Within r2SCAN, ZnInAlO4 (space group Cmcm) is found to have a ΔE_f of -2.26 eV per atom. scheelite-type BaWO4 (space group I41/a) was studied in B3LYP, where its ΔE_f equals -2.91 eV per atom. As measured, it has a formation enthalpy of -1703 kJ/mol, or -2.942 eV/atom (298 K). CsTl4Sb2 (space group R-3m) was studied in r2SCAN+rVV10, where its ΔE_f equals -0.12 eV per atom. Within r2SCAN, BaMn2P2 (space group I4/mmm) is found to have a ΔE_f of -1.05 eV per atom. Within PBEsol, La2Ni3Ga (space group P6_3/mmc) is found to have a ΔE_f of -0.38 eV per atom. Within PBEsol, NdIr3B2 (space group P6/mmm) is found to have a ΔE_f of -0.64 eV per atom. Within PBEsol, Ga3O3N (space group R-3m) is found to have a ΔE_f of -1.51 eV per atom. SrPdIn6 (space group P4/mmm) was studied in r2SCAN+rVV10, where its ΔE_f equals -0.43 eV per atom. Within r2SCAN, Hf2ZrC2 (space group C2/m) is found to have a ΔE_f of -0.92 eV per atom. Within r2SCAN, Bi2Ga4O9 (space group Pbam) is found to have a ΔE_f of -1.82 eV per atom. BaZrN2 (space group P4/nmm) was studied in r2SCAN, where its ΔE_f equals -1.51 eV per atom. Within r2SCAN, Mo12Co17 (space group R3m) is found to have a ΔE_f of 0.42 eV per atom. Within r2SCAN, BaTa7O9 (space group P4/mmm) is found to have a ΔE_f of -2.50 eV per atom. CaCu2Si2 (space group I4/mmm) was studied in PBEsol, where its ΔE_f equals -0.45 eV per atom. CuAu-ordered CuInS2 (space group P-4m2) was studied in HSE06, where its ΔE_f equals -0.64 eV per atom. In experiments on CuInS2 (I-42d), the formation enthalpy is -0.5744 eV/atom. Within r2SCAN, Hf3PtN (space group Cmcm) is found to have a ΔE_f of -1.37 eV per atom. Within r2SCAN, TbHI2 (space group R3m) is found to have a ΔE_f of -1.40 eV per atom. FeAsTe (space group P21/c) was studied in r2SCAN+rVV10, where its ΔE_f equals -0.15 eV per atom. SrCu2O2 (space group I4_1/amd) was studied in r2SCAN, where its ΔE_f equals -1.53 eV per atom. HgGa4Sb4Te (space group Cm) was studied in HSE06, where its ΔE_f equals -0.25 eV per atom. Hf5Sn2 (space group Cmcm) was studied in r2SCAN, where its ΔE_f equals -0.29 eV per atom. PbS2 (space group P6_3mc) was studied in HSE06+D3, where its ΔE_f equals -0.01 eV per atom. Within r2SCAN, Sc2Nb3Si3 (space group Cmcm) is found to have a ΔE_f of -0.74 eV per atom. Within r2SCAN+rVV10, Ti2Ge (space group P-62m) is found to have a ΔE_f of -0.69 eV per atom. Within r2SCAN, Ba2YInSe5 (space group Cmc2_1) is found to have a ΔE_f of -1.93 eV per atom. Within r2SCAN, La2PdCu3 (space group Fmmm) is found to have a ΔE_f of -0.38 eV per atom. Within r2SCAN+U, FeV3(PO4)6 (space group R3) is found to have a ΔE_f of -2.32 eV per atom. Within r2SCAN, BiCu3Mg2O6 (space group R-3c) is found to have a ΔE_f of -1.50 eV per atom. Within r2SCAN+U, Bi2NiO6 (space group P-31m) is found to have a ΔE_f of -0.93 eV per atom. PrCoSb2 (space group P4/nmm) was studied in r2SCAN, where its ΔE_f equals -0.68 eV per atom. Within r2SCAN, NiCu3 (space group Pm-3m) is found to have a ΔE_f of 0.03 eV per atom. ScCu4Hg (space group F-43m) was studied in PBEsol, where its ΔE_f equals -0.26 eV per atom.